{"formula": "Zn5Se4S", "sg": "P3m1", "xc": "HSE06", "computed minimum direct band gap [eV]": 2.47, "computed band gap including spin-orbit coupling [eV]": 2.33, "computed direct gap E_g,dir with spin-orbit coupling included [eV]": 2.33, "experiment": "ZnS0.2Se0.8 (P63mc): band gap 2.84 eV (nanostructure, UV-vis absorption edge)"}
{"formula": "ZnSnF4", "sg": "P1", "xc": "r²SCAN", "elastic stiffness constant C45 [GPa]": 2.4, "elastic stiffness constant C46 [GPa]": 2.2, "elastic stiffness constant C56 [GPa]": -0.4}
{"formula": "ferrous pyrophosphate", "sg": "P21/c", "xc": "r²SCAN+U", "nearest-neighbour P–O distance [Å]": 1.50, "nearest-neighbour Fe–O distance [Å]": 1.97}
{"formula": "stishovite (silica)", "sg": "P42/mnm", "xc": "r²SCAN", "nearest-neighbour Si–O distance [Å]": 1.76}
{"formula": "MnTaTe4", "sg": "P-3m1", "xc": "r²SCAN+rVV10", "average interband ε₂ between 800 and 2500 nm": 21}
{"formula": "NaHgSb", "sg": "P63mc", "xc": "r²SCAN+rVV10", "Re(ε) at 633 nm": 17, "imaginary permittivity ε″ at 633 nm": 19}
{"formula": "Hf3NiRh2InAl2", "sg": "Amm2", "xc": "r²SCAN", "imaginary part of the interband dielectric function at 3 eV": 17, "imaginary part of the interband dielectric function at 5 eV": 11}
{"formula": "KAcCu2H6", "sg": "C2/c", "xc": "r²SCAN", "ΔE(VB1–VB2) [eV]": 0.52}
{"formula": "Ir2ZnB2", "sg": "I4/mmm", "xc": "r²SCAN", "resistivity × MFP, worst axis [×10⁻¹⁶ Ω m²]": 127}
{"formula": "MoMn2", "sg": "Fd-3m", "xc": "r²SCAN", "volume [Å3/atom]": 13.7}
{"formula": "LiPtCd2", "sg": "Fm-3m", "xc": "r²SCAN", "reflectance at 450 nm [%]": 52, "reflectance at 550 nm [%]": 75, "reflectance at 633 nm [%]": 84, "reflectance at 650 nm [%]": 85}
{"formula": "lithium gadolinium tetraphosphate", "sg": "C2/c", "xc": "r²SCAN", "E above hull [meV/atom]": 0.0, "atomisation energy per atom [eV per atom]": 5.61, "mass per unit volume [g cm⁻³]": 3.55}